As measured, InSb (F-43m) has a volume of 34.12 Å³/atom (diffraction). According to DFT-r2SCAN, rock salt InSb has a cell volume per atom of 28.2 Å^3/atom.
According to MACE-MPA-0 (machine-learned potential), HfPt₈ [C2/m] has a cell volume per atom of 16.0 Å^3/atom.
According to PET-OMat-S (machine-learned potential), chalcopyrite CdSiAs₂ has a cell volume per atom of 24.8 Å^3/atom.
At the DFT-r2SCAN level, Hf₄CrN₄ [I4/m] shows a cell volume per atom of 12.2 Å^3/atom.
At the DFT-r2SCAN level, OsRuP₄ [P2/m] shows a cell volume per atom of 14.7 Å^3/atom.
According to DFT-r2SCAN, RbAgHgSe₂ [C2/m] has a cell volume per atom of 30.6 Å^3/atom.
According to DFT-PBEsol, Ag₄Pt₅ [I4/mmm] has a cell volume per atom of 15.6 Å^3/atom.
According to r2SCAN+D3(BJ)-ATM, AgBSe₂ [I-42d] has a cell volume per atom of 18.9 Å^3/atom.
At the PET-OMat-S (machine-learned potential) level, Fe4NiGa2 [C2/m] shows a cell volume per atom of 12.0 Å^3/atom.
In the lab, ScN (Fm-3m) shows a volume of 10.94 Å³/atom (diffraction). According to DFT-PBEsol, rock salt ScN has a cell volume per atom of 11.2 Å^3/atom.
According to DFT-PBEsol, Sc₃BiSbTe [C2] has a cell volume per atom of 25.1 Å^3/atom.
At the DFT-r2SCAN level, La₃PdPtGe₄ [Cm] shows a cell volume per atom of 23.3 Å^3/atom.
At the PET-OMat-S (machine-learned potential) level, UBiTe [P4/nmm] shows a cell volume per atom of 30.0 Å^3/atom.
According to EAM (force field), NiAgCu₂ [R-3m] has a cell volume per atom of 13.4 Å^3/atom.
At the EAM (force field) level, TaMo₆ [I4/mmm] shows a cell volume per atom of 15.9 Å^3/atom.
In experiments on CaAuBi (F-43m), the volume is 26.80 Å³/atom (diffraction). According to r2SCAN+SOC, CaAuBi [F-43m] has a cell volume per atom of 27.5 Å^3/atom.
According to DFT-PBEsol, Rb₂ZrBr₆ [Fm-3m] has a cell volume per atom of 33.2 Å^3/atom.
At the PET-OMat-S (machine-learned potential) level, Hf₃Ta₃ZrV₂ [R3] shows a cell volume per atom of 19.1 Å^3/atom.
At the PET-OMAD-S (machine-learned potential) level, GeSi3 [Pmmn] shows a cell volume per atom of 20.6 Å^3/atom.
In the lab, TiTe (P63/mmc) shows a volume of 20.34 Å³/atom (diffraction). At the DFT-r2SCAN level, TiTe [P-6m2] shows a cell volume per atom of 21.2 Å^3/atom.
According to SevenNet-0 (machine-learned potential), Zr₂PtGe₂ [C2/m] has a cell volume per atom of 18.5 Å^3/atom.
At the DFT-PBEsol level, MnRuRh₂Ga₂ [Cm] shows a cell volume per atom of 13.3 Å^3/atom.
Experiment gives ZrW2 (Fd-3m) a volume of 18.40 Å³/atom (diffraction). At the DFT-r2SCAN level, ZrW₂ [P6₃/mmc] shows a cell volume per atom of 18.5 Å^3/atom.
According to r2SCAN+D3(BJ)-ATM+SOC, SnZnS2 [Cm] has a cell volume per atom of 22.4 Å^3/atom.
According to DFT-PBEsol, Ti₂Au₂C [R-3m] has a cell volume per atom of 14.3 Å^3/atom.
At the PET-MAD-S 1.6 (machine-learned potential) level, Hf3Ti3GeSi2 [P-62m] shows a cell volume per atom of 17.4 Å^3/atom.
At the SevenNet-0 (machine-learned potential) level, Ti₃Fe₂Ga [P4/mmm] shows a cell volume per atom of 14.1 Å^3/atom.
At the SevenNet-0 (machine-learned potential) level, VCo₃Ni₂ [C2/m] (remark: doubtful: it relaxed to a cell whose proportions differ from the given one's by over 8%) shows a cell volume per atom of 10.8 Å^3/atom.
At the DFT-PBEsol level, Al₄ZrTi₂O₁₂ [R-3] shows a cell volume per atom of 9.8 Å^3/atom.
At the SevenNet-0 (machine-learned potential) level, ordered CdSnAs₁.₅P₀.₅ [Fmm2] shows a cell volume per atom of 28.5 Å^3/atom.
At the DFT-r2SCAN level, ZrRhGe [Pnma] shows a cell volume per atom of 16.7 Å^3/atom.
At the SevenNet-0 (machine-learned potential) level, NbMo₂Al₈ [C2/m] shows a cell volume per atom of 15.5 Å^3/atom.